Cs3Bi (tricesium bismuthide) [Fm-3m], start: HSE06 | GW (G₀W₀@HSE06) | calculated Eg 1.42 eV [measured: band gap 0.55 eV (β)]
Ba2BiNbO6 [R-3] | HSE | calculated Eg 3.11 eV [measured: Ba2BiNbO6 (double perovskite, R-3): band gap 2.8 eV (film, 300 K, UV-vis-NIR absorption)]
Ag3O [P-31m] | GGA-PBE | calculated Eg 0.00 eV
pyrophyllite (AlSi2O5(OH)) [P-1] | r²SCAN+D4 | calculated Eg 6.45 eV
Rb2Cd(SeO3)2 [R-3m] | HSE | calculated Eg 5.30 eV [measured: band gap 4.75 eV (powder, UV-vis diffuse reflectance)]
KBaAg2O4 [P4/mmm] | r²SCAN | calculated Eg 0.00 eV
NaLiLu2O4 [I-4m2] | HSE | calculated Eg 5.71 eV
CsKCd2F6 [R32] | HSE | calculated Eg 5.39 eV